Computed values

crystal  symmetry  system  method  remark  result  observed
GaB$_2$N$_2$As  Fmm2  -  RPA@r2SCAN  -  formation energy -0.3 eV/atom  -
Sc$_4$Pt$_3$Zn  P4/mmm  -  optB88-vdW  -  density of states within about 0.2 eV of the Fermi level 0.604 states/eV per atom  -
In$_2$STe$_2$  P2/m  -  DFT-LDA  -  volume 26 Å³/atom  -
C2H6N10S2  P-1  at 6 GPa  PBEsol+D3(BJ)  -  volume 8 Å³/atom  -
Mg$_3$ZnS$_3$Te  Pm  -  HSE06 hybrid DFT  -  calculated smallest direct gap 2.901 eV; median energy of the optical transitions 7.258 eV  -
Pb3Ge5Se2Te6  Cm  -  r2SCAN meta-GGA  doubtful  hole mass (harmonic mean over directions) 0.285 m_e  -
Nb (columbium)  -  -  r2SCAN+rVV10  -  volume 18 Å³/atom  volume 18.07 Å³/atom (diffraction)
calcite-type InBO3  R-3c  +1% uniaxial strain along [1-100]  DFT-LDA  -  energy relative to the unstrained cell 0.730 meV/atom; uniaxial stress, positive in tension 2.262 GPa  -
PO$_2$  Im$\bar{3}$  -  rev-vdW-DF2  -  volume 15 Å³/atom  -
Sn$_2$Pb$_2$SeTe$_3$  Cmmm  at a pressure of 1 GPa  r2SCAN meta-GGA  -  volume 32 Å³/atom  -
Cu3Se2  R32  -  DFT (PBEsol)  -  density of states within about 0.2 eV of the Fermi level 0.808 states/eV per atom  -
Sr$_3$Sb$_2$O$_8$  R$\bar{3}$m  under biaxial strain of +1% in the (0001) plane  DFT (PBEsol)  -  energy relative to the unstrained cell 0.878 meV/atom; mean in-plane stress, positive in tension 1.093 GPa  -